[revTPSS] ErVO4 [I41/amd]: cell volume per atom = 13.1 Å³/atom [experimental value: volume 13.17 Å³/atom (diffraction)]